First-principles data

According to DFT-PBEsol, hcp Cd in P63/mmc (at 1 GPa) has a volume change of -1.533 %.

According to DFT-PBEsol, ZnSe (-2% biaxial strain in the (111) plane) has a bulk elastic modulus of 74 GPa. As measured, unstrained ZnSe (zincblende, F-43m) has a bulk modulus of 62 GPa (ultrasonic).

At the DFT-PBEsol level, MgGeN2 in R-3m (-0.8% uniaxial strain along [0001]) shows a Hill-averaged shear modulus GH of 155.8 GPa, a Young's modulus E in the Hill approximation of 372.2 GPa, an elastic stiffness constant C11 of 456.9 GPa, an elastic stiffness constant C12 of 115.1 GPa and an elastic stiffness constant C13 of 61.97 GPa.

According to DFT (r2SCAN), AlB2-type ZrB2 has a ρλ along the c-axis of 24.57 10⁻¹⁶ Ω m².

According to DFT-PBEsol, rock-salt YAs in Fm-3m has a bulk elastic modulus of 83 GPa.

At the vdW-DF2 level, hexagonal close-packed Li shows a V/N of 19.6 Å³ per atom. Measurements on it find a volume of 21.34 Å³/atom (78 K, diffraction).

At the DFT (LDA) level, hexagonal close-packed Tc shows a V/N of 13.7 Å³ per atom. When it is measured, the volume is 14.30 Å³/atom (diffraction).

At the DFT-PBEsol level, InP (at 4 GPa) shows a CBM effective mass of 0.06 mₑ. Experiment gives InP (F-43m) at ambient pressure an electron mass of 0.077 m_e (conductivity).

At the PET-OMat-S (machine-learned potential) level, K2S in Fm-3m (at 8 GPa) shows a V/N of 27.0 Å³ per atom. As measured, K2S (Fm-3m) at ambient pressure has a volume of 33.65 Å³/atom (diffraction).

At the DFT-PBEsol level, ScH2 in Fm-3m (on the lattice of TiH2) shows an electronic density of states near the Fermi level (within about 0.2 eV) of 0.189 states/eV per atom, an average Fermi velocity of 6.535 10⁵ m/s, a free-carrier plasma energy averaged over all directions of 5.573 eV and a direction-averaged ρλ of 10.54 10⁻¹⁶ Ω m².

At the DFT-PBEsol level, VCoSi in F-43m shows a CBM effective mass of 0.33 mₑ.

According to PBEsol+SOC, kotulskite (PdTe) (-1.2% uniaxial strain along [0001]) has an electronic density of states near the Fermi level (within about 0.2 eV) of 0.504 states/eV per atom and an average Fermi velocity of 5.514 10⁵ m/s.

At the DFT-PBE level, zinc-blende BAs (+1.2% biaxial strain in the (111) plane) shows a directionally averaged hole effective mass (harmonic mean) of 0.233 mₑ, an E_strained − E_unstrained of 4.201 meV atom⁻¹ and an average in-plane stress (σxx + σyy)/2 (tensile > 0) of 3.909 GPa.

At the DFT-PBEsol level, ZnO in F-43m (+1% biaxial strain in the (001) plane) shows a theoretical direct band gap of 0.567 eV. Measurements on unstrained ZnO (zinc blende, F-43m) find a band gap of 3.27 eV.

At the DFT-PBEsol level, WSiC2 in P3m1 shows an elastic stiffness constant C13 of 130.4 GPa, an elastic stiffness constant C33 of 495.2 GPa, an elastic stiffness constant C44 of 72.59 GPa, a free-carrier plasma energy averaged over all directions of 3.825 eV, an ab-plane unscreened plasma frequency of 3.762 eV and a c-axis Drude plasma frequency of 3.946 eV.

At the DFT-PBEsol level, CaZn2As2 in P-3m1 (at 2 GPa) shows a V/N of 19.8 Å³ per atom. In experiments on CaZn2As2 (P-3m1) at ambient pressure, the volume is 21.03 Å³/atom (diffraction).

According to EAM (force field), WMoCuAl5 in P4/mmm has a V/N of 16.2 Å³ per atom.

At the PET-OMAD-S (machine-learned potential) level, ordered CaTe0.25S0.75 in Pm-3m shows a Hill-averaged shear modulus GH of 34.63 GPa, a Young's modulus E in the Hill approximation of 85.41 GPa, a highest phonon frequency at q = 0 for the cell used in the calculation of 275.6 cm⁻¹, a formation energy referenced to the Fm-3m phases of CaS and CaTe of 92.89 meV atom⁻¹, a Voigt-Reuss-Hill Poisson ratio ν_VRH of 0.233 and a speed of sound (longitudinal, polycrystalline) of 5.558 km/s.

At the DFT (r2SCAN) level, ordered Si0.5Ge0.5 in P-6m2 (+3.6% biaxial strain in the (0001) plane) shows an out-of-plane strain ε⊥ for the (0001) orientation of -0.787 %.

At the DFT (r2SCAN) level, Pt (remark: doubtful) shows an electronic density of states near the Fermi level (within about 0.4 eV) of 1.437 states/eV per atom.

According to DFT (r2SCAN), Hf in Fm-3m has a V/N of 22.4 Å³ per atom. Measurements on Hf (P63/mmc) find a volume of 22.35 Å³/atom (diffraction).

According to DFT (LDA), fluorite-type PtGa2 (+2% biaxial strain in the (110) plane) has a V/N of 17.1 Å³ per atom. As measured, unstrained PtGa2 (Fm-3m) has a volume of 17.21 Å³/atom (diffraction).

According to r²SCAN+rVV10, CdTe (at 2 GPa) has a CBM effective mass of 0.09 mₑ. When CdTe (zincblende, F-43m) at ambient pressure is measured, the electron mass is 0.11 m_e (300 K).

According to GW (G0W0 from PBE), rock-salt SrS in Fm-3m has a theoretical energy gap of 4.05 eV. Measurements on it find a band gap of 4.1 eV.